First-principles data

HSE06@PBE run on CdHgZn2S4 (11-20) (space group P3m1), 3.9-Å-thick slab finished: calculated band gap = 3.46 eV
hybrid DFT (HSE06) run on YAgTi2O6 (space group Pmn21) finished: calculated band gap = 2.84 eV
HSE06@PBE run on HfSnS4 (110) (space group Imma), 5.1-Å-thick slab finished: calculated band gap = 2.12 eV
DFT (r2SCAN) run on Cd2SSe (11-20) (space group R-3m), 3.9-Å-thick slab finished: calculated band gap = 1.33 eV
DFT (r2SCAN) run on Ti3Co3GeSi2 (space group P-6) finished: calculated band gap = 0.00 eV
hybrid DFT (HSE06) run on Al4P3N, 2D sheet finished: calculated band gap = 2.15 eV
hybrid DFT (HSE06) run on AgInCl4 (space group C2/m), 2D sheet, 2-layer finished: calculated band gap = 3.38 eV
DFT (PBEsol) run on MgCdS2 (11-20) (space group P3m1), 8.1-Å-thick slab finished: calculated band gap = 2.58 eV
PBE0@PBE run on AlHfN2F (11-20) (space group P-6m2), 8.3-Å-thick slab finished: calculated band gap = 2.34 eV
hybrid DFT (HSE06) run on BaSrHf2O6 (space group P4/mmm) finished: calculated band gap = 5.20 eV
DFT-LDA run on NaLiO (space group F-43m) finished: calculated band gap = 3.31 eV
hybrid DFT (HSE06) run on cubic CsCdBr3 finished: calculated band gap = 1.96 eV; vs experiment: CsCdBr3 (P63/mmc): optical gap 4.1 eV (experimental value quoted from earlier work)
DFT (PBE) run on GaAl5PSb5 (space group Pm) finished: calculated band gap = 0.44 eV
r2SCAN+rVV10 run on RuAl2 (space group I4/mmm) finished: calculated band gap = 0.00 eV; vs experiment: RuAl2 (Fddd): band gap 0.3 eV (polycrystal, 95% dense, Arrhenius fit of resistivity above 500 K)
DFT-LDA run on tetragonal SrHfO3 (space group I4/mcm) finished: calculated band gap = 4.12 eV; vs experiment: SrHfO3 (cubic perovskite, Pm-3m): band gap 6.1 eV
r2SCAN+rVV10 run on Sn2BiSb3Te8 (space group Pm), 2D sheet, 2-layer finished: calculated band gap = 0.50 eV
HSE06@PBE run on β-H2CdO2, 2D sheet, 2-layer finished: calculated band gap = 3.58 eV; vs experiment: H2CdO2 (P-3m1): band gap 4.45 eV (nanostructure, 40 nm, optical absorption)
PW91 run on PtNiSi (11-20) (space group P3m1), 7.8-Å-thick slab finished: calculated band gap = 0.00 eV; vs experiment: bulk PtNiSi (P-62m): band gap 0 eV (metallic, no gap)
DFT (PBEsol) run on 3C-SiC (110), H-terminated 7.7 Å slab finished: calculated band gap = 1.94 eV; vs experiment: bulk SiC (3C, F-43m): band gap 2.36 eV (approximate)
DFT (r2SCAN) run on RuRh (space group C2) finished: calculated band gap = 0.00 eV
PBE+D3(BJ) run on NbMoSe4 (space group Cm) finished: calculated band gap = 0.00 eV
HSE06+D3(BJ) run on ZrTiO4 (100) (space group Pmn21), 3.9-Å-thick slab finished: calculated band gap = 5.93 eV; vs experiment: bulk ZrTiO4 (alloy, Pbcn): band gap 3.65 eV (diffuse reflectance at room temperature)
DFT-LDA run on rock-salt KCl (space group Fm-3m), (001) surface, 15.6 Å film finished: calculated band gap = 5.05 eV; vs experiment: bulk KCl (Fm-3m): band gap 8.7 eV
PBE+D3(BJ) run on LuNbS6 (space group Pm), 2D sheet, 1L finished: calculated band gap = 0.00 eV
RPBE+D3 run on MgCdSSe (space group P3m1) finished: calculated band gap = 1.55 eV
HSEsol run on TaVO5 (space group P21/m), (010) surface, 3.7 Å film finished: calculated band gap = 3.42 eV
DFT (PBE) run on ScAlO3 (space group C2/m) finished: calculated band gap = 4.14 eV
HSE06@PBE run on Mg2SnSiN4 (space group I-4) finished: calculated band gap = 3.38 eV
DFT-LDA run on MoPtNi (space group Imm2), (100) surface, 4.0 Å film finished: calculated band gap = 0.00 eV
HSEsol run on Sb2S3 (space group R-3m) finished: calculated band gap = 0.69 eV; vs experiment: Sb2S3 (Pnma): band gap 1.7 eV (0 K)
DFT (PBEsol) run on InGaAlN3 (space group Cm) finished: calculated band gap = 1.16 eV
HSE06@PBE run on α-MgH2 (space group P42/mnm) finished: calculated band gap = 4.80 eV